{"compound": "orthorhombic CsCuMg2Te3", "space_group": "Ama2", "method": "r2SCAN+rVV10", "lowest optical vibration [cm⁻¹]": 29, "highest vibration at Γ, with the longitudinal shift [cm⁻¹]": 318, "frequency of Cs in step with its own copies [cm⁻¹]": 39}
{"compound": "rhombohedral indium sesquiselenide", "space_group": "R3m", "observed": "band gap = 1.4 eV (alpha, layered rhombohedral (3R), photoluminescence)", "method": "HSE06+D3", "calculated band gap [eV]": 1.45}
{"compound": "hexagonal RbAu3", "space_group": "P-62m", "method": "r²SCAN", "density [g/cm³]": 9.24, "energy above competing phases [meV/atom]": 32, "cohesive energy [eV/atom]": 3.00, "states at Fermi level [per eV per atom]": 0.28}
{"compound": "BaSrTh2N4", "space_group": "P-6m2", "method": "r2SCAN+rVV10", "lowest optical vibration at Γ [cm⁻¹]": 43, "highest vibration at Γ, with the longitudinal shift [cm⁻¹]": 508, "mean frequency of the polar vibrations [cm⁻¹]": 194}